DFT results

formula  symmetry  theory  remark  mean atomic volume [Å³ per atom]  expt.
W3Mo2Ni  Amm2  DFT (r2SCAN)  -  15.0  -
Sr2PbO4-type Cd₂SnO₄  -  SevenNet-l3i5 (machine-learned potential)  -  13.3  volume 12.51 Å³/atom (diffraction)
ScAsO₃  #160  MACE-MPA-0+D3(BJ) (machine-learned potential)  -  14.7  -
RbPt₂S₃  #166  DFT (PBEsol)  -  24.0  -
MgPt₃O₈  #166  DFT (LDA)  -  11.3  -
Cd₄TeS₂Se  #8  Stillinger-Weber (force field)  -  27.7  -
VCl3  C2/m  r2SCAN+D3(BJ)  -  22.6  VCl3 (R-3): volume 22.62 Å³/atom (diffraction)
Fe₄Co₃  #139  DFT (r2SCAN)  -  11.5  -
Mn₃SiC  #140  hybrid DFT (HSE06)  doubtful  11.8  -
LiMgCl₂Br  #11  DFT (r2SCAN)  -  22.5  -
cubic ZnO₂  -  DFT (r2SCAN)  -  9.7  -
Pt₂Ni₃GeSi₃  #38  PET-OMat-S (machine-learned potential)  -  13.3  -
BaDy₂NiO₅  #71  MACE-MPA-0 (machine-learned potential)  -  14.0  volume 13.75 Å³/atom (diffraction)
Cs₂Ga₂AsPO  #8  WC  -  25.1  -
Cu₃Al  #156  DFT (PBEsol)  -  12.2  -
InSnO₃  #162  hybrid DFT (HSE06)  -  17.1  -
Na2CN2  C2/m  DFT (PBEsol)  -  12.8  -
hexagonal WSi₂  -  DFT (PBEsol)  -  13.4  WSi2 (I4/mmm): volume 13.48 Å³/atom (diffraction)
V5Ru6Si  Cmmm  DFT (r2SCAN)  -  13.1  -
MgAgInS₃  #8  PET-OMat-S (machine-learned potential)  -  24.5  -
Sr₄Te₃Se₅  #1  DFT (r2SCAN)  -  32.3  -
TiW3N4  Imm2  DFT (r2SCAN)  -  10.0  -
RuCo₂Ni₃Cu₂  #12  DFT (r2SCAN)  -  11.5  -
SrPd2As2P2  Immm  DFT (r2SCAN)  -  21.3  -